Simulation summary

Calculations on Ba7In3O2 (#65) with SevenNet-l3i5 (machine-learned potential) yield a lowest optical phonon at the zone centre (negative if imaginary) of 28.03 cm⁻¹. Calculations on Pt3Fe4 (#146) with r2SCAN yield a calculated band gap of 0.00 eV. With r2SCAN+D3(BJ), we obtain for C10H6As4O4 (#69) (-1.2% biaxial strain in the (001) plane) a lattice constant a of 6.408 Å, a lattice constant b of 11.73 Å, a lattice constant c of 18.33 Å, a density of 2.361 g/cm³, a mean distance to the nearest neighbour of 1.272 Å and a shortest distance from H to its first shell of neighbours of 0.974 Å. With HSE06, we obtain for FePt6Cu (P4/mmm) a net moment of 0.69 μB/atom. Measurements on FePt6Cu (alloy, Pm-3m) find a saturation moment per atom of 0.5125 μB (5 K, SQUID magnetization at 5 T). Calculations on cubic SrTiO3 (Pm-3m) with PBEsol yield a volume of 11.8 Å³/atom. Experiment gives it a volume of 11.91 Å³/atom (diffraction). With r2SCAN+SOC, we obtain for VPdPt (Fmm2) a calculated band gap of 0.00 eV. Calculations on Pd2CuAl (P4/mmm) (on the lattice of Pd2CuIn) with PBEsol yield a density of states within about 0.2 eV of the Fermi level of 0.213 states/eV per atom and a mean Fermi velocity of 5.531 10⁵ m/s. Calculations on YbCo2Ga2 (#139) (-2% biaxial strain in the (001) plane) with MACE-MPA-0 (machine-learned potential) yield a volume of 16.1 Å³/atom. With PBEsol, we obtain for CaCu5-type YCo5 a lattice constant a of 4.837 Å, a lattice constant c of 3.897 Å, a density of 8.067 g/cm³, a mean distance to the nearest neighbour of 2.463 Å, a shortest distance from Co to its first shell of neighbours of 2.397 Å and a longest distance from Co to its first shell of neighbours of 2.419 Å. Experiment gives YCo5 (P6/mmm) a = 4.941, c = 3.971 Å and a density of 7.6 g/cm³ (X-ray density). With HSE06, we obtain for Si3C4 (#12) a calculated smallest direct gap of 2.429 eV. With PBEsol+D3(BJ)-ATM, we obtain for SrGeH6 (#225) a static permittivity of 8.4. With HSE06, we obtain for wurtzite CdSe (P63mc) (+6.75% shear strain between [11-20] and [0001]) a calculated smallest direct gap of 1.414 eV, a hole mass (harmonic mean over directions) of 0.307 m_e, an energy relative to the unstrained cell of 5.769 meV/atom and a shear stress of 0.942 GPa. Measurements on unstrained CdSe (P63mc) find a hole mass of 0.6 m_e (density-of-states). Measurements on unstrained CdSe (α, P63mc) find a band gap of 1.74 eV (298 K).